Simulation summary

## CrGaSe3 in Cc, #9
HISS results
computed widest gap near the Fermi level: 1.378 eV
computed gap between filled and empty levels: 1.378 eV
largest spin moment on one atom: 3.192 μB

## In4Ga2P3As3 in Pm, #6, neutral indium-on-gallium antisite defect (In_Ga) (next to 1 As and 3 P), 24 atoms per supercell
r2SCAN meta-GGA results
mean outward shift of the defect site's first shell of neighbours: 0.122 Å
largest shift of a host atom: 0.152 Å

## HfTiCo2Cu2Al2 in P-4m2, #115, neutral missing aluminum atom (v_Al) (14-fold site), 32 atoms per supercell
r2SCAN meta-GGA results
mean outward shift of the defect site's first shell of neighbours: 0.009 Å
largest shift of a host atom: 0.171 Å

## Zr6N5 in C2/m, #12
HSE06 hybrid DFT results
density of states within about 0.4 eV of the Fermi level: 0.315 states/eV per atom

## Bi2Sb2Te3 in R-3m, #166, (11-20) surface plane, 6.6 Å thick film
rSCAN results
remark: doubtful: it includes the strain energy of another functional's geometry
surface energy: 0.4 J/m2

## PbBAsO5 in P31, neutral O vacancy (site 2 of 5), 24-atom cell
GGA-PBEsol results
computed widest gap near the Fermi level: 2.715 eV
computed gap between filled and empty levels: 2.715 eV

## TiTe2 in R-3m, #166, isolated sheet, number of layers: 4
r2SCAN meta-GGA results
work function: 5.0 eV
measured: TiTe2 (1T-CdI2 type, P-3m1): work function 5.5 eV ((001) face, very-low-energy electron diffraction)

## Ru3Ir2Co in P-3m1, #164, (10-10) surface plane, 6.9 Å thick film
DFT-LDA results
remark: doubtful: it includes the strain energy of another functional's geometry
surface energy: 3.6 J/m2

## Au2In3 in P-3m1, Ag substituting for Au, 16.7% Ag
HSE06 hybrid DFT results
density of states within about 0.4 eV of the Fermi level: 0.303 states/eV per atom

## Ti3Au2In in P4/mmm, neutral Ti-on-In antisite, 24-atom cell
r2SCAN meta-GGA results
density of states within about 0.4 eV of the Fermi level: 0.758 states/eV per atom
spin polarisation near the Fermi level: 13.75 %
largest spin moment on one atom: 1.004 μB

## MgZnTe2 in Pnma, (001) surface, 11.5 Å film
r2SCAN meta-GGA results
ionization energy: 5.1 eV

## alpha-Al2O3, copper atom occupying an aluminum lattice site (Cu_Al), 1 of 16 replaced
LAK results
remark: doubtful: it includes the strain energy of another functional's geometry
substitution energy: 6.8 eV

## TaRh4Al5 in P4/mmm, #123, (110) surface plane, 8.3 Å thick film
optB88-vdW results
remark: doubtful: it includes the strain energy of another functional's geometry
surface energy: 1.9 J/m2

## CoTe2 in C2/m
r2SCAN+rVV10 results
density of states within about 0.2 eV of the Fermi level: 0.360 states/eV per atom

## Mg4Pd3 in R-3, #148, neutral missing magnesium atom (v_Mg) (next to 7 Mg and 7 Pd), 28 atoms per supercell
r2SCAN meta-GGA results
remark: doubtful: a label or description may not fit the structure that was computed
mean outward shift of the defect site's first shell of neighbours: -0.204 Å

## TaW4Mo5 in P4/mmm, #123
PET-MAD-S 1.6 (machine-learned potential) results
lowest optical phonon at the zone centre (negative if imaginary): 52.27 cm⁻¹